DFT results

Q: What does LAK give for ScNi2 [Fd-3m, #227]?
A: The spin magnetic moment of Sc is 0.00 μ_B and the spin magnetic moment of Ni is 0.00 μ_B.

Task: estimate the vdW-DF-cx result for C14 ScFe2 [P63/mmc, #194].
Answer: spin magnetic moment of Sc 0.32 μ_B and spin magnetic moment of Fe 1.55 μ_B

Task: estimate the GGA-PBEsol result for Sc2Co [I4/mcm].
Answer: spin magnetic moment of Sc 0.00 μ_B and spin magnetic moment of Co 0.00 μ_B

Task: estimate the optB88-vdW result for Sc2Al [P63/mmc].
Answer: spin magnetic moment of Sc 0.00 μ_B

Task: estimate the B3LYP result for ScCo2 [Fd-3m].
Answer: spin magnetic moment of Sc 0.41 μ_B and spin magnetic moment of Co 1.85 μ_B

Q: What does SCAN give for D019 Sc3In?
A: The spin magnetic moment of Sc is 0.41 μ_B.
Measurements on Sc3In (P63/mmc) find an ordered moment of 0.051 μB (for Sc, magnetisation).

Q: What does PBE+D3 give for hcp Sc [P63/mmc]?
A: The spin magnetic moment of Sc is 0.00 μ_B.